DFT results

crystal & space group & case & theory & remark & result & measured \\
\hline
calcium lead telluride Ca$_4$PbTe$_5$ & #139 & under an applied pressure of 0.5 GPa & DFT-PBEsol & without LO-TO splitting & ω$_{max}$(Γ) 189 1/cm & - \\
intermetallic BaMgGa & #129 & - & hybrid DFT (HSE06) & - & electronic density of states near the Fermi level (within about 0.2 eV) 0.670 states/eV per atom & - \\
cobalt iron oxide CoFeO$_3$ & #161 & - & MS1 & - & magnetization M 0.00 μ_B/atom & - \\
MgZr2Rh3 & P4/mmm & on the lattice of MgTi2Rh3 & DFT (r2SCAN) & - & electronic density of states near the Fermi level (within about 0.2 eV) 0.593 states/eV per atom; orientationally averaged unscreened plasma frequency 4.423 eV; Drude plasma frequency for light polarized in the basal plane 4.298 eV; ω$_p$ ∥ c 4.662 eV; direction-averaged resistivity scaling figure of merit (ρ$_{0λ}$) 12.08 10⁻¹⁶ Ω m²; basal-plane resistivity scaling figure of merit (ρ$_{0λ}$) 12.62 10⁻¹⁶ Ω m² & - \\
B2Al4P5As & P3m1 & -0.75% biaxial strain in the (0001) plane & DFT (r2SCAN) & without LO-TO splitting & ω$_{max}$(Γ) 713 1/cm & - \\
PoAlGaS$_4$ & #82 & - & r2SCAN+D3(BJ) & doubtful: it includes the strain energy of another functional's geometry & formation energy from the elements -0.83 eV per atom & - \\
intermetallic RhAuCuZn & #47 & - & DFT (r2SCAN) & - & formation energy from the elements -0.21 eV per atom & - \\
CsCl-type RuSi & - & [110]–[001] shear strain: +2.25% & hybrid DFT (HSE06) & - & lowest ω$_{opt}$(Γ) (< 0 if imaginary) 200.8 1/cm & - \\
NiAs-type IrSn & - & (11-20)-plane biaxial strain: +0.5% & optB88-vdW & without LO-TO splitting & ω$_{max}$(Γ) 164 1/cm & - \\
Hf$_3$S$_5$Se & #8 & - & HSE06+D3(BJ) & - & calculated band-gap energy 1.41 eV & Hf3S5Se (alloy, P-3m1): band gap = 1.73 eV (300 K, optical absorption edge) \\
intermetallic PtAg & #187 & - & DFT (r2SCAN) & - & θ$_D$ from elastic constants 258.3 K & - \\
Ca$_3$GeO & #74 & (001)-plane biaxial strain: +2.25% & r2SCAN+D3(BJ) & - & strain-induced change in total energy 9.384 meV per atom; mean in-plane stress (negative in compression) 3.137 GPa & - \\
K2ZrH6 & P-62m & - & PET-OMat-S+D3(BJ) (machine-learned potential) & - & single-crystal elastic constant C44 24.19 GPa; ν (Hill average) 0.227; aggregate compressional wave velocity V$_P$ 5.363 km/s; polycrystalline transverse sound velocity 3.188 km/s; θ$_D$ from elastic constants 452.9 K & - \\
intermetallic La$_3$CuGa$_2$ & #123 & - & hybrid DFT (HSE06) & - & volume 26.3 Å3/atom & - \\
Fr$_2$MnI$_2$Cl$_4$ & #139 & (001)-plane biaxial strain: +1%, cell clamped out of plane & DFT (r2SCAN) & - & lowest ω$_{opt}$(Γ) (< 0 if imaginary) 30.40 1/cm & - \\
intermetallic LiTiRuBi & #216 & - & PET-OMat-S+D3(BJ) (machine-learned potential) & - & G$_H$ 49.55 GPa; E$_{Hill}$ 132.3 GPa; single-crystal elastic constant C11 180.8 GPa; single-crystal elastic constant C12 110.7 GPa; single-crystal elastic constant C44 62.46 GPa; ν (Hill average) 0.336 & - \\
lanthanum nickel carbide La$_2$NiC$_2$ & #139 & - & HSE12 & - & calculated band-gap energy 0.00 eV & - \\
intermetallic AgCuSn$_4$ & #123 & - & MACE-MPA-0 (machine-learned potential) & - & bulk modulus K 57 GPa & - \\
actinium lutetium sulfide AcLuS$_3$ & #63 & - & MACE-MPA-0 (machine-learned potential) & - & bulk modulus K 73 GPa & - \\
molybdenum tungsten oxide Mo$_3$WO$_{12}$ & #8 & - & PET-MAD-S 1.6 (machine-learned potential) & - & volume 14.1 Å3/atom & - \\
TaWS$_3$Se & #156 & - & DFT (LDA) & - & formation energy from the elements -0.99 eV per atom & - \\
Sc$_4$PSe$_3$ & #221 & (111)-plane biaxial strain: -1% & DFT (LDA) & doubtful & electronic density of states near the Fermi level (within about 0.2 eV) 0.450 states/eV per atom & - \\
strontium copper arsenide SrCuAs & #194 & - & optB88-vdW & without LO-TO splitting & ω$_{max}$(Γ) 204 1/cm & - \\
intermetallic NbNiCo$_4$ & #216 & - & DFT-PBEsol & - & single-crystal elastic constant C44 99.08 GPa; maximum atom-resolved spin moment 1.019 Bohr magnetons; ν (Hill average) 0.314; aggregate compressional wave velocity V$_P$ 6.172 km/s; polycrystalline transverse sound velocity 3.211 km/s; θ$_D$ from elastic constants 474.3 K & - \\
intermetallic Zr$_2$Zn$_2$GaSn & #187 & - & DFT (r2SCAN) & - & volume 18.4 Å3/atom & - \\
intermetallic MoIr$_3$ & #221 & - & DFT (r2SCAN) & - & crystallographic density D$_x$ 19.37 g/cc; average nearest-neighbor distance 2.732 Å; lattice constant a 3.863 Å; avg. NN distance at the Mo site (12 neighbors) 2.732 Å & - \\
Ba$_3$OS$_2$ & #164 & uniaxially strained by +0.8% along [1-100] & DFT (r2SCAN) & - & volume 28.7 Å3/atom & - \\
Li4AgAu3O4 & C2/m & - & DFT-PBEsol & - & polycrystalline transverse sound velocity 1.597 km/s; θ$_D$ from elastic constants 231.8 K & - \\
lithium vanadium iodide LiVI$_3$ & #194 & - & DFT-PBEsol & not the ground state & magnetization M 0.60 μ_B/atom & - \\
zirconium vanadium nitride Zr$_2$VN$_3$ & #71 & - & MACE-MPA-0 (machine-learned potential) & - & lowest ω$_{opt}$(Γ) (< 0 if imaginary) 92.45 1/cm & - \\
Heusler MnCo$_2$Sn & - & [110]–[001] shear strain: +1.12% & hybrid DFT (HSE06) & doubtful & lowest ω$_{opt}$(Γ) (< 0 if imaginary) 149.3 1/cm & - \\
titanium cobalt silicide TiCoSi & #189 & - & AM05 & - & volume 12.5 Å3/atom & - \\